Calculated properties

Formula; Space group; Case; Functional; Result; lab value
WInOBr4; C2/m; -; rev-vdW-DF2; density of states within about 0.2 eV of the Fermi level 0.828 states/eV per atom; -
Co3Ag2Cu2; Cm; -; EAM (force field); volume 13.4 Å³/atom; -
CaYPTe; R3m; -; DFT-HSE06; volume 27.2 Å³/atom; -
Sr2AgO2Br; R-3m; -; WC; formation energy -2.05 eV/atom; -
VPt3Se6Te2; P3m1; +1% uniaxial strain along [11-20]; DFT (LDA); "spin polarisation near the Fermi level 47.40 %; largest spin moment on one atom 1.538 μB"; -
CS14; R-3m; at 0.5 GPa; TM; hole mass (harmonic mean over directions) 2.837 m_e; -
CdCuZn2O4; P2/m; at 4 GPa; DFT-r2SCAN; density of states within about 0.2 eV of the Fermi level 0.415 states/eV per atom; -
Fe3Pt; Cmmm; on the lattice of Fe3Ni; DFT (LDA); "density of states within about 0.2 eV of the Fermi level 1.026 states/eV per atom; mean Fermi velocity 3.538 10⁵ m/s; spin polarisation near the Fermi level 7.55 %; largest spin moment on one atom 2.177 μB"; unstrained Fe3Pt (Pm-3m): ordered moment 2.7 μB (for Fe)